{"formula": "copper indium ditelluride (CuInTe2)", "sg": "C2/m, No. 12", "xc": "DFT-PBE", "density of states within about 0.2 eV of the Fermi level [states/eV per atom]": 0.659, "mean Fermi velocity [10⁵ m/s]": 5.728}
{"formula": "CaKCO3F", "case": "thin (11-20)-oriented layer, about 8 Å thick", "xc": "r²SCAN+rVV10", "computed band gap [eV]": 4.56}
{"formula": "ordered PbI1.75Br0.25", "case": "free-standing 2D crystal", "xc": "DFT (LDA)", "mean distance to the nearest neighbour [Å]": 3.114, "height between the outermost atoms [Å]": 3.765, "lattice constant a [Å]": 8.865, "mean distance from I to its 3 nearest neighbours [Å]": 3.177, "mean distance from Br to its 3 nearest neighbours [Å]": 2.995}
{"formula": "CrI2Cl", "case": "sheet", "xc": "revPBE", "ionization potential [eV]": 5.87}
{"formula": "orthorhombic distrontium silicide", "sg": "Pnma, No. 62", "case": "(010) slab, 10.3 Å film", "xc": "PET-MAD-S 1.6 (machine-learned potential)", "surface energy [J/m²]": 0.68}
{"formula": "MoW2Si6", "sg": "C222, No. 21", "xc": "PET-OMAD-S (machine-learned potential)", "bulk modulus [GPa]": 211}
{"formula": "ThCr2Si2-type Co2LaP2", "case": "(101) slab, 10.6 Å film", "xc": "DFT-PBEsol", "density of states within about 0.2 eV of the Fermi level [states/eV per atom]": 0.795, "largest spin moment on one atom [μB]": 0.000}
{"formula": "Zn2BeMg2S5", "sg": "R3m, No. 160", "case": "As_S (next to 1 Be and 3 Zn), 1 in 20", "xc": "DFT-PBEsol", "remark": "doubtful: the moment doesn't fit the electron count, so bands are partly filled on this k-mesh", "net spin moment of the cell [μB]": 0.556, "largest spin moment on one atom [μB]": 0.096}
{"formula": "ScPO4", "sg": "I-4", "case": "(100) surface, 11.4 Å film", "xc": "PBE0", "ionization potential [eV]": 8.09}
{"formula": "diarsenic triselenide (As2Se3)", "sg": "C2/m, No. 12", "case": "free-standing 2D crystal, 2 layers", "xc": "PBE+D3(BJ)", "ionization potential [eV]": 5.13}
{"formula": "beta-tungsten diphosphide", "case": "(010) slab, 22.4 Å film", "xc": "RPBE", "work function [eV]": 4.88}
{"formula": "delta′-niobium(III) nitride", "sg": "P6_3/mmc, No. 194", "case": "(10-10) slab, 10.3 Å film", "xc": "PW91", "work function [eV]": 3.73, "observed": "NbN (phase not stated): work function 3.92 eV"}
{"formula": "Sc2InAlN4", "sg": "P3m1", "case": "(11-20) surface, 5.2 Å film", "xc": "HSEsol", "ionization potential [eV]": 5.11}
{"formula": "Au4N3F3", "sg": "C2, No. 5", "case": "(100) slab, 9.0 Å film", "xc": "DFT-r2SCAN", "remark": "doubtful: it includes the strain energy of another functional's geometry", "surface energy [J/m²]": 0.70}
{"formula": "Ni2GeSi", "sg": "P21/m", "xc": "DFT (LDA)", "density of states within about 0.2 eV of the Fermi level [states/eV per atom]": 0.266}
{"formula": "Al2GaN3", "sg": "P3m1, No. 156", "case": "Hg_Ga, 1 in 4", "xc": "HSE03", "computed widest gap near the Fermi level [eV]": 1.975, "computed gap between filled and empty levels [eV]": 0.000, "net spin moment of the cell [μB]": 1, "largest spin moment on one atom [μB]": 0.243, "observed": "Al2GaN3 (alloy, P63mc): band gap 4.87 eV (film, optical transmittance and reflectance)"}